Calculated properties

## wurtzite AlN with O on 6.25% of the anion sites and compensating vacancies on 2.08% of the cation sites, (0001) film at +2% biaxial strain, Al47N45O3 cell
PBEsol results
remark: not checked against measurements
lattice parameter a: 3.176 angstrom
cell length c: 4.905 angstrom

## w-GaN:Yb with Yb at 25% of cation sites, stress-free, Ga36Yb12N48 SQS supercell, one configuration
r2SCAN results
remark: not checked against measurements
lattice parameter a: 3.328 angstrom
cell length c: 5.261 angstrom

## cubic Li3Au [Fm-3m]
PBEsol results
remark: the lattice has imaginary phonons at 295 K in one or more functionals
lattice parameter a: 6.218 angstrom
experiment: a = 6.302 Å (diffraction)

## polar orthorhombic (Pca21) ZrO2 with Nb on 12.5% of the cation sites and N on 6.25% of the anion sites, stress-free, one quasi-random Zr28Nb4O60N4 cell
LDA results
remark: not checked against measurements
lattice parameter a: 5.200 angstrom
lattice parameter b: 4.993 angstrom
cell length c: 5.021 angstrom

## zb-GaN:Ti with Ti on 18.8% of cation sites and compensating cation vacancies on 6.25%, stress-free, Ga36Ti9N48 SQS supercell, one configuration
r2SCAN+rVV10 results
remark: not checked against measurements
lattice parameter a: 4.512 angstrom

## Mg-Hf co-doped wurtzite AlN with 12.5% Mg and 12.5% Hf on the cation sites, stress-free, Al36Mg6Hf6N48 SQS supercell, one configuration
PBEsol results
remark: not checked against measurements
lattice parameter a: 3.217 angstrom
cell length c: 5.000 angstrom

## w-GaN:Sc with Sc at 41.7% of cation sites, (0001) film, equibiaxial strain -1%, one SQS realization, cell contents Ga28Sc20N48
LDA results
remark: not checked against measurements
lattice parameter a: 3.270 angstrom
cell length c: 5.191 angstrom

## w-AlN:Sc with Sc at 25% of cation sites, (0001) film, equibiaxial strain -2%, one SQS realization, cell contents Al36Sc12N48
LDA results
remark: not checked against measurements
lattice parameter a: 3.139 angstrom
cell length c: 5.049 angstrom

## CdZrO3 perovskite, R3c phase, no external stress, a ≤ b ≤ c in pseudocubic notation
r2SCAN+rVV10 results
lattice parameter a: 4.012 angstrom
b: 4.012 angstrom
unit-cell dimension c: 4.012 angstrom
Vf.u.: 64.43 Å^3

## Mg-Zr co-doped wurtzite GaN with 16.7% Mg and 16.7% Zr on the cation sites, (0001) film, equibiaxial strain -2%, one SQS realization, cell contents Ga32Mg8Zr8N48
LDA results
remark: not checked against measurements
lattice parameter a: 3.195 angstrom
cell length c: 5.261 angstrom

## TiO2 (rutile phase, 8-f.u. supercell, 1 Ti replaced with Si), C2/m phase in a (001) film, misfit strain um = -2%, referred to ideal rutile axes a ≤ b
PBEsol results
remark: not checked against measurements
lattice parameter a: 4.460 angstrom
b: 4.460 angstrom
unit-cell dimension c: 2.953 angstrom
Vf.u.: 29.36 Å^3
maximum absolute deviation of the lattice angles α, β, γ from 90°: 0.3 degrees

## Hf0.5Zr0.5O2:Bi (Pca2₁, 18.8% cation-site substitution, 4.69% of O sites vacant for charge balance), stress-free, Hf13Zr13Bi6O61 SQS supercell, one configuration
PBEsol results
remark: not checked against measurements
lattice parameter a: 5.297 angstrom
lattice parameter b: 5.121 angstrom
cell length c: 5.149 angstrom

## anatase cell of 8 TiO2 units with 1 of its titanium atoms replaced by zirconium, epitaxial (101) film at 0% misfit strain, P-42m symmetry, axes referred to the undistorted anatase cell
PBEsol results
remark: not checked against measurements
lattice parameter a: 3.796 angstrom
b: 3.796 angstrom
unit-cell dimension c: 9.721 angstrom
Vf.u.: 35.02 Å^3

## HfO2:(Y,Ta) in the polar Pca2₁ phase, on 6.25% and 6.25% of cation sites respectively, (001) film, equibiaxial strain +2%, one SQS realization, cell contents Hf28Y2Ta2O64
r2SCAN results
remark: not checked against measurements
lattice parameter a: 5.360 angstrom
lattice parameter b: 5.143 angstrom
cell length c: 5.019 angstrom

## wurtzite GaN with Gd on 16.7% of the cation sites, (0001) film at -2% biaxial strain, one quasi-random Ga40Gd8N48 cell
r2SCAN+rVV10 results
remark: not checked against measurements
lattice parameter a: 3.224 angstrom
cell length c: 5.349 angstrom

## Zn-Mo co-doped wurtzite AlN with 6.25% Zn and 2.08% Mo on the cation sites, stress-free, Al44Zn3MoN48 SQS supercell, one configuration
HSE06 results
remark: not checked against measurements
lattice parameter a: 3.124 angstrom
cell length c: 4.990 angstrom